DFT results

## ferroelectric lithium metaniobate (R3c), at 3 GPa
SevenNet-0+D3(BJ) (machine-learned potential) results
V/N: 10.5 Å^3/atom
experiment: LiNbO3 (R3c) at ambient pressure: volume = 10.61 Å³/atom (293 K, diffraction)

## hexagonal Nb$_3$TaN$_4$ (P-6m2), under biaxial strain of +1.5% in the (10-10) plane
LDA results
V/N: 10.5 Å^3/atom

## orthorhombic CdB$_4$Ga (Pmmm)
PBEsol results
V/N: 10.2 Å^3/atom

## L11 CoPt (R-3m)
PET-OMat-S (machine-learned potential) results
V/N: 13.6 Å^3/atom
experiment: CoPt (P4/mmm): volume = 13.34 Å³/atom (diffraction)

## tetragonal Ni$_2$FeCr (P4mm)
MACE-MPA-0 (machine-learned potential) results
V/N: 11.3 Å^3/atom

## tetragonal Mg$_2$Na$_2$CS (P4mm), under biaxial strain of +0.75% in the (001) plane
SevenNet-l3i5 (machine-learned potential) results
V/N: 18.3 Å^3/atom

## cubic rubidium trifluoromanganate, under biaxial strain of +1.6% in the (001) plane
CHGNet 0.3.0+D3(BJ) (machine-learned potential) results
V/N: 15.9 Å^3/atom

## trigonal CdSiAs$_2$ (cadmium silicon diarsenide) (P3m1), at 3 GPa
PET-MAD-S 1.6 (machine-learned potential) results
V/N: 23.8 Å^3/atom

## delta-CsPbI3 (Pnma)
MACE-MPA-0+D3(BJ) (machine-learned potential) results
V/N: 44.7 Å^3/atom
experiment: volume = 44.39 Å³/atom (293 K, diffraction)

## tetragonal TiPbSc$_2$O$_6$ (P4/mmm)
PBE results
V/N: 12.9 Å^3/atom

## monoclinic Al$_5$Ga$_3$Sr$_2$ (P2), at 3 GPa
PET-OMat-S (machine-learned potential) results
V/N: 20.9 Å^3/atom

## hcp nickel (P6$_3$/mmc)
ADP (force field) results
V/N: 10.9 Å^3/atom
experiment: Ni (Fm-3m): volume = 10.94 Å³/atom (diffraction)

## trigonal AlGa$_2$NAs$_2$ (P3m1)
PBEsol results
V/N: 18.3 Å^3/atom

## cubic NbZrN$_2$ (Fd-3m)
PBEsol results
V/N: 11.1 Å^3/atom

## ZnTe (F-43m), -1.5% biaxial strain in the (001) plane
PET-MAD-S 1.6 (machine-learned potential) results
V/N: 28.1 Å^3/atom
experiment: unstrained ZnTe (F-43m): volume = 28.22 Å³/atom (diffraction)

## trigonal Ge$_3$N$_4$ (trigermanium tetranitride) (P31c)
CHGNet 0.3.0 (machine-learned potential) results
V/N: 12.7 Å^3/atom

## InGaAsSb (Pmm2), +1.5% biaxial strain in the (001) plane
PBEsol results
V/N: 28.8 Å^3/atom

## tetragonal Pd$_2$EuGe$_2$ (P4/nmm), at 4 GPa
PBE results
V/N: 18.8 Å^3/atom

## orthorhombic AgPtMo$_2$ (Pmm2), uniaxial strain ε = -1.2% along [010]
EAM (force field) results
V/N: 16.6 Å^3/atom

## monoclinic Ni$_2$CoIrSi$_4$ (Pm), under biaxial strain of +2.4% in the (001) plane
PET-OMat-S (machine-learned potential) results
V/N: 13.0 Å^3/atom

## Pb2ZrTiO6 (P4mm)
PBE results
V/N: 14.3 Å^3/atom

## orthorhombic CuNi (Cmmm), at 3 GPa
PET-OMat-S (machine-learned potential) results
V/N: 11.1 Å^3/atom

## rhombohedral Pt$_2$Ti$_2$GeSi (R3m)
PBE results
V/N: 17.5 Å^3/atom

## trigonal TaHfVC$_3$ (P3m1), under biaxial strain of +1.5% in the (0001) plane
PET-OMAD-S (machine-learned potential) results
V/N: 10.8 Å^3/atom

## ZrCuSi2 (P4/nmm), -3% biaxial strain in the (001) plane
PBE results
V/N: 15.2 Å^3/atom

## NbAs (I41md)
WC results
V/N: 17.3 Å^3/atom
experiment: volume = 17.39 Å³/atom (diffraction)

## trigonal AlTlPAs (P3m1)
PBEsol results
V/N: 24.8 Å^3/atom

## monoclinic InSc$_2$N$_3$ (C2/m)
SevenNet-0 (machine-learned potential) results
V/N: 11.9 Å^3/atom

## thortveitite-type indium digermanate, uniaxial strain ε = +0.5% along [001]
PBE+D3(BJ) results
V/N: 13.4 Å^3/atom
experiment: unstrained In2Ge2O7 (C2/m): volume = 12.54 Å³/atom (diffraction)

## B2 RuTa
LDA+SOC results
V/N: 15.2 Å^3/atom
experiment: volume = 16.19 Å³/atom (diffraction)

## monoclinic Au$_4$N$_3$Br$_2$Cl (C2), uniaxial strain ε = -1.5% along [100]
PBE results
V/N: 20.7 Å^3/atom

## tetragonal Al$_2$Ti (I4$_1$/amd), at 4 GPa
EAM (force field) results
V/N: 16.3 Å^3/atom
experiment: Al2Ti (Cmmm) at ambient pressure: volume = 16.09 Å³/atom (diffraction)